Computed values

When beta-brass (CuZn) [Pm-3m] (-2% biaxial strain in the (111) plane) is calculated with PBEsol, the volume is 12.0 Å3/atom. In the lab, unstrained CuZn (Pm-3m) shows a volume of 12.77 Å³/atom (diffraction).
When MoV2 [Fd-3m] is calculated with PBE, the volume is 14.3 Å3/atom.
When Hf₂Pd [I4/mmm] is calculated with PBE, the volume is 19.6 Å3/atom. When it is measured, the volume is 19.48 Å³/atom (diffraction).
We ran PBEsol on 2H-CuScO2 [P63/mmc] and found that its volume is 12.5 Å3/atom. In the lab, it shows a volume of 12.78 Å³/atom (200 K, diffraction).